First-principles data

When Ca1 Co1 Mn1 O4 (space group Pnma, #62) is calculated with DFT-r2SCAN, the highest spin moment of any atom is 3.590 μ_B.

We ran PBE+U on cubic double perovskite strontium nickel molybdate and found that its highest spin moment of any atom is 1.716 μ_B. Experiment gives Sr2NiMoO6 (I4/m) an ordered moment of 1.92 μB (for Ni, 2 K, neutron powder diffraction).

When Al1 Bi2 O6 Ru1 (space group Fm-3m, #225) (under an applied pressure of 8 GPa) is calculated with DFT-PBEsol (remark: doubtful), the highest spin moment of any atom is 0.372 μ_B.

When Mn2 O8 Te3 (space group C2/c, #15) is calculated with PBE+U, the highest spin moment of any atom is 4.620 μ_B.

When Cu1 F6 Na2 Ni1 (space group P4mm, #99) is calculated with PBE+U, the highest spin moment of any atom is 1.850 μ_B.

When Br2 Mn1 O2 Ti1 (space group Pmm2, #25) is calculated with rev-vdW-DF2, the highest spin moment of any atom is 4.234 μ_B.

When Cu1 Mn1 Ni2 (space group Cmmm, #65) (uniaxial strain ε = +0.5% along [100]) is calculated with DFT (LDA), the highest spin moment of any atom is 2.613 μ_B, the strain energy per atom is 0.186 meV/atom and the uniaxial stress (tension positive) is 1.089 GPa.

We ran DFT-PBE on BiMn2ScO6 (space group R3) (-2.4% biaxial strain in the (0001) plane, other dimensions held) and found that its highest spin moment of any atom is 3.919 μ_B and its mean in-plane stress (negative in compression) is -10.52 GPa.